Simulation summary

## CrMn2Fe4 [P1, #1]
DFT (r2SCAN) results
volume: 12.4 Å³/atom

## Hf2Mn [Cmcm, #63]
DFT (r2SCAN) results
volume: 19.7 Å³/atom

## Ta3Nb2Pt [P4/mmm, #123]
DFT (r2SCAN) results
volume: 17.5 Å³/atom

## TaCrMn [Imma, #74]
DFT (r2SCAN) results
volume: 13.7 Å³/atom

## Ca8PdCu2 [Cm, #8]
DFT (r2SCAN) results
volume: 31.9 Å³/atom

## Ca2Pt3CuSn4 [P-4m2, #115]
DFT (r2SCAN) results
volume: 22.1 Å³/atom

## KNaAmNbO5 [P4/nmm, #129]
DFT (r2SCAN) results
volume: 14.9 Å³/atom

## KTl2Br4 [P2/m, #10]
r2SCAN+rVV10 results
volume: 39.2 Å³/atom

## C2H5O3Re [P21/c, #14]
r2SCAN+rVV10 results
volume: 10.4 Å³/atom
measured: volume 11.16 Å³/atom (150 K, diffraction)

## CaLa2RuO6 [P21/c, #14]
DFT (r2SCAN) results
volume: 13.7 Å³/atom

## La2Ni3InGe4 [P-4m2, #115]
DFT (r2SCAN) results
volume: 18.4 Å³/atom

## MnRh6Zn5 [Cmmm, #65]
DFT (r2SCAN) results
volume: 13.3 Å³/atom

## Mg4Pd5Al [P4/mmm, #123]
DFT (r2SCAN) results
volume: 15.4 Å³/atom

## Dy2HgO4 [C2/m]
DFT (r2SCAN) results
volume: 14.8 Å³/atom

## Pt12Ga3Ge [P4/mmm, #123]
DFT (r2SCAN) results
volume: 15.0 Å³/atom

## (SeCl3)(AsF6) [P21/c, #14]
r2SCAN+rVV10 results
volume: 18.1 Å³/atom
measured: volume 19.31 Å³/atom (diffraction)